DFT results

Measurements on SiO2 (amorphous) find an ionisation energy of 9.4 eV.
Task: estimate the GGA-PBE result for the (100) facet of stishovite (SiO2) (space group No. 136) (6.4-Å-thick slab).
Answer: ionization energy 8.71 eV

Q: What does GGA-PBE give for GaAl2AsSb2 (space group P3m1)?
A: The lattice constant a is 4.290 Å and the lattice constant c is 10.48 Å.

Q: What does GGA-PBE give for the (100) TaNbAsP surface (space group No. 44) (8.4-Å-thick slab)?
A: The surface energy is 2.41 J/m².

Task: estimate the HSE06@PBE result for a neutral O vacancy defect in BaO2 (space group No. 71) (-1.6% biaxial strain in the (100) plane, 24-atom supercell).
Answer: theoretical widest gap near the Fermi level 3.960 eV and theoretical gap between filled and empty levels 3.960 eV

Q: What does GGA-PBE give for a Te-on-I substitution (4-fold site) in CsI3 (space group No. 62) (x_Te = 8.33%)?
A: The lattice constant a is 10.95 Å, the lattice constant b is 7.263 Å, the lattice constant c is 10.86 Å, the mean distance from the doped site to its 2 nearest neighbours is 2.928 Å and the change in volume per atom is 0.605 %.

Q: What does r2SCAN+rVV10 give for the (110) ThCl4 surface (space group No. 141) (14.9-Å-thick slab)?
A: The theoretical band gap is 4.08 eV.

Task: estimate the GGA-PBEsol result for N substituting for O (site 4 of 4) in Na2HPO4 (space group P21) (1 in 16).
Answer: net spin moment of the cell 1 μB and largest spin moment on one atom 0.464 μB

Q: What does revPBE give for TlInGeCl3I3 (space group No. 160) (remark: doubtful: it includes the strain energy of another functional's geometry)?
A: The energy of mixing from Tl2GeCl3I3 and In2GeCl3I3 in the R3m structure is -0.210 meV/atom.

Q: What does r2SCAN+rVV10 give for the (010) Li2GaAlO4 surface (space group No. 12) (7.1-Å-thick slab)?
A: The electron affinity is 2.92 eV.

Q: What does r2SCAN+D4 give for the (11-20) Ga2O3 surface (space group No. 148) (5.1-Å-thick slab)?
A: The surface energy is 1.54 J/m².

Q: What does GGA-PBEsol give for the (10-10) surface of Zr2VN3 (space group P-3m1) (8.1 Å film) (remark: doubtful)?
A: The theoretical band gap is 0.00 eV.

When the (110) surface of GaSb (F-43m) is measured, the ionisation energy is 4.91 eV ((110) face).
Task: estimate the HSE06 hybrid DFT result for the (110) surface of zinc-blende GaSb (space group F-43m) (6.6 Å film).
Answer: ionization energy 4.94 eV

Task: estimate the GGA-PBE result for the (010) surface of GeSiO4 (space group Cmmm) (15.3 Å film).
Answer: electron affinity 5.92 eV

Task: estimate the r2SCAN meta-GGA result for Hf4Ti2SiGeO16 (space group Pmmm).
Answer: electron effective mass 1.27 electron masses

Q: What does WC give for the neutral H interstitial in HT-LiCoO2 (28-atom cell, μi = μi(pure element)) (remark: doubtful: it includes the strain energy of another functional's geometry)?
A: The formation energy is 1.57 eV.

Q: What does GGA-PBE give for InGa3Sb4 (space group No. 215)?
A: The formation energy is -0.14 eV per atom.

Q: What does GGA-PBEsol give for the (001) pyrite CoS2 surface (8.1-Å-thick slab)?
A: The density of states within about 0.2 eV of the Fermi level is 0.495 states/eV per atom and the largest spin moment on one atom is 0.000 μB.

When NaNbO3 (rhombic, Pbcm) is measured, the formation enthalpy is -1325 kJ/mol (298 K).
Q: What does DFT-LDA give for ilmenite-type NaNbO3 (space group R-3)?
A: The formation energy is -2.90 eV per atom.

In the lab, CoGa (Pm-3m) shows a formation enthalpy of -71 kJ/mol, or -0.37 eV/atom (B2).
Q: What does GGA-PBE give for B2 CoGa?
A: The formation energy is -0.25 eV per atom.

Q: What does GGA-PBEsol give for the (110) Ca3BN3 surface (space group No. 123) (12.5-Å-thick slab)?
A: The theoretical smallest direct gap is 0.699 eV.

Task: estimate the GGA-PBE result for a Hf-on-Ta substitution (5-fold site) in TaNbO5 (space group No. 25) (1 of 4 replaced).
Answer: lattice constant a 3.876 Å, lattice constant b 7.420 Å, lattice constant c 6.245 Å, mean distance from the doped site to its 5 nearest neighbours 2.057 Å and change in volume per atom 1.086 %

Task: estimate the MACE-MPA-0 (machine-learned potential) result for Al6SbP2As3 (space group No. 8).
Answer: shear modulus (Hill average) 36.45 GPa, Young's modulus (Hill average) 95.12 GPa, highest zone-centre vibration of the computed cell 394.4 cm⁻¹ and energy of mixing from Al2PAs and Al2SbAs in the R3m structure 0.893 meV/atom

Task: estimate the rev-vdW-DF2 result for a 2D sheet of Hf3S4Se2 (space group No. 12) (thickness of 2 layers).
Answer: ionization energy 6.10 eV

Q: What does GGA-PBEsol give for Ge4TeS3 (space group No. 221)?
A: The elastic Debye temperature is 372.9 K.

Q: What does r2SCAN+rVV10 give for a 2D sheet of MoSSe (space group No. 164) (thickness of 4 layers)?
A: The electron affinity is 3.99 eV.

Q: What does GGA-PBE give for SnGe2O6 (space group No. 5)?
A: The transverse speed of sound in a polycrystal is 1.997 km/s and the elastic Debye temperature is 264.1 K.

Task: estimate the Tersoff (force field) result for Si7Ge (space group No. 146).
Answer: energy of mixing from Si and Ge in the Ia-3 structure 3.549 meV/atom

Q: What does MACE-MPA-0 (machine-learned potential) give for the (001) FeSb2 surface (space group No. 58) (6.2-Å-thick slab)?
A: The surface energy is 0.94 J/m².

Task: estimate the GGA-PBEsol result for the (100) MgTaNbO6 surface (space group No. 102) (9.5-Å-thick slab).
Answer: electron affinity 5.36 eV

Q: What does PW91 give for a 2D sheet of BN (space group No. 187) (1L)?
A: The ionization energy is 5.87 eV.

Q: What does r2SCAN+rVV10 give for a sheet of PbZnO2 (space group P4mm) (3 layers) (remark: doubtful)?
A: The electron affinity is 3.50 eV.

Task: estimate the GGA-PBEsol result for the (11-20) YAlO3 surface (space group No. 167) (7.9-Å-thick slab).
Answer: ionization energy 6.51 eV